NiAl2 in Cmcm; BEEF-vdW; atomic volume: 13.5 Å³ per atom
Mg2BN2Cl in C2/c, monoclinic; HSE06 hybrid DFT; atomic volume: 14.9 Å³ per atom [experiment: Mg2BN2Cl (Pbca): volume = 14.26 Å³/atom (diffraction)]
Ga2AlPAs2 in I-4m2, tetragonal, 1 GPa; DFT (PBEsol); atomic volume: 21.6 Å³ per atom
BaPdCuGa in R3m, rhombohedral; DFT (PBEsol); atomic volume: 22.6 Å³ per atom
ScCu4In in F-43m, cubic; DFT-LDA; atomic volume: 13.6 Å³ per atom
TiNbP2 in R3m, rhombohedral; optPBE-vdW; atomic volume: 16.1 Å³ per atom
Mg4HgSTe4 in R3m, rhombohedral; MS0; atomic volume: 31.6 Å³ per atom
LaPbSOCl in Pm, monoclinic; r2SCAN+rVV10; atomic volume: 25.6 Å³ per atom
Ca2SSe in P4/mmm, tetragonal, under biaxial strain of -1.5% in the (001) plane; r2SCAN meta-GGA; atomic volume: 24.1 Å³ per atom
La2STeH2 in P-3m1, trigonal; mBEEF; atomic volume: 20.5 Å³ per atom
RbInO2 in R-3m; PET-OMAD-S (machine-learned potential); atomic volume: 15.4 Å³ per atom
Pb4CaTe5 in I4/mmm, tetragonal; PET-OMat-S (machine-learned potential); atomic volume: 35.0 Å³ per atom
Zn3STe2 in Cmc2_1, orthorhombic; SG4; atomic volume: 24.6 Å³ per atom
wurtzite CdSe in P63mc, at 8 GPa; DFT-LDA; atomic volume: 24.4 Å³ per atom [experiment: CdSe (P63mc) at ambient pressure: volume = 28.05 Å³/atom (diffraction)]
VPt2S5Se in P3m1, trigonal; r2SCAN+D3(BJ); atomic volume: 19.0 Å³ per atom
Mg2HgZn2Se5 in R3m, rhombohedral; AM05; atomic volume: 25.3 Å³ per atom
Pd9Mg2Zn in P-3m1, trigonal; r2SCAN+SOC; atomic volume: 15.0 Å³ per atom
BaHBrCl in Pm, monoclinic; r2SCAN meta-GGA; atomic volume: 27.2 Å³ per atom
lanthanum yttrium oxide in P3m1, trigonal, 3/3 superlattice; PET-OMat-S (machine-learned potential); atomic volume: 15.2 Å³ per atom
CN in Pnnm, -4.5% biaxial strain in the (010) plane; DFT (PBEsol); atomic volume: 5.8 Å³ per atom
calcium iodide in P-62m, hexagonal; PET-MAD-S 1.6 (machine-learned potential); atomic volume: 34.9 Å³ per atom
MnCr2Se4 in P-1, triclinic, under biaxial strain of -2% in the (001) plane; DFT (PBEsol); atomic volume: 18.1 Å³ per atom
cubic aluminum arsenide, under biaxial strain of +0.5% in the (111) plane; GFN1-xTB (tight binding); atomic volume: 21.8 Å³ per atom [experiment: unstrained AlAs (F-43m): volume = 22.67 Å³/atom (diffraction)]
cesium niobate in P4mm, tetragonal; HSE06 hybrid DFT; atomic volume: 18.1 Å³ per atom [experiment: CsNbO3 (P21/c): volume = 18.67 Å³/atom (diffraction)]